[DFT (PBEsol)] CdMgO4Zn2 (space group P3m1, no. 156), biaxially strained by +1% in the (11-20) plane: lattice constant a = 3.330 Å, lattice constant c = 10.94 Å, density = 5.297 g/cm³, mean distance to the nearest neighbour = 1.997 Å, shortest distance from Mg to its first shell of neighbours = 1.966 Å, longest distance from Mg to its first shell of neighbours = 2.003 Å
[PET-OMat-S (machine-learned potential)] Pb2Si6CGe7 (space group P3m1): elastic constant C44 = 21.45 GPa
[DFT (PBE)] AuNa5O2S (space group P4/mmm, no. 123), biaxially strained by -2.4% in the (001) plane: mean electron effective mass = 0.47 electron masses
[MACE-MPA-0 (machine-learned potential)] N4TaTi2W (space group P3m1, no. 156), biaxially strained by +1.5% in the (0001) plane: volume = 10.3 Å³ per atom
[DFT-LDA] AuCuSn2 (space group Pnnm, no. 58), under uniaxial strain of +2% in the [001] direction, other dimensions fixed: density of states within about 0.2 eV of the Fermi level = 0.314 states/eV per atom, energy relative to the unstrained cell = 3.434 meV/atom, uniaxial stress, positive in tension = 2.873 GPa
[PET-MAD-S 1.6 (machine-learned potential)] gamma-platinum dibismuthide, biaxially strained by -2% in the (0001) plane: volume = 26.3 Å³ per atom [lab value: unstrained PtBi2 (Pa-3): volume 25.09 Å³/atom (diffraction)]
[HSE06@PBE] GeO6SnZn2 (space group R3, no. 146): theoretical band gap = 2.84 eV
[PBE+D3(BJ)] MoS8VW2 (space group P3m1, no. 156), pressurized to 1 GPa: volume = 16.8 Å³ per atom
[DFT (PBEsol)] NiRuSi (space group F-43m, no. 216) (remark: without LO-TO splitting): highest zone-center phonon frequency = 294 cm⁻¹
[GW (G0W0@PBE)] aluminium niobate (AlNbO4) (space group Cmmm, no. 65), biaxially strained by +2.4% in the (010) plane: theoretical band gap = 2.86 eV
[DFT (PBE)] WMoS4, sheet, +2% biaxial strain in its plane: lowest optical phonon at the zone centre (negative if imaginary) = 135.4 cm⁻¹
[DFT (PBEsol)] cubic zirconium mononitride, +1.5% axial strain in the [001] direction: density = 7.324 g/cm³, mean distance to the nearest neighbour = 2.272 Å, shortest distance from N to its first shell of neighbours = 2.272 Å, longest distance from N to its first shell of neighbours = 2.311 Å, mean transverse strain = -0.235 % [lab value: unstrained ZrN (B1, Fm-3m): density 7.3 g/cm³ (X-ray)]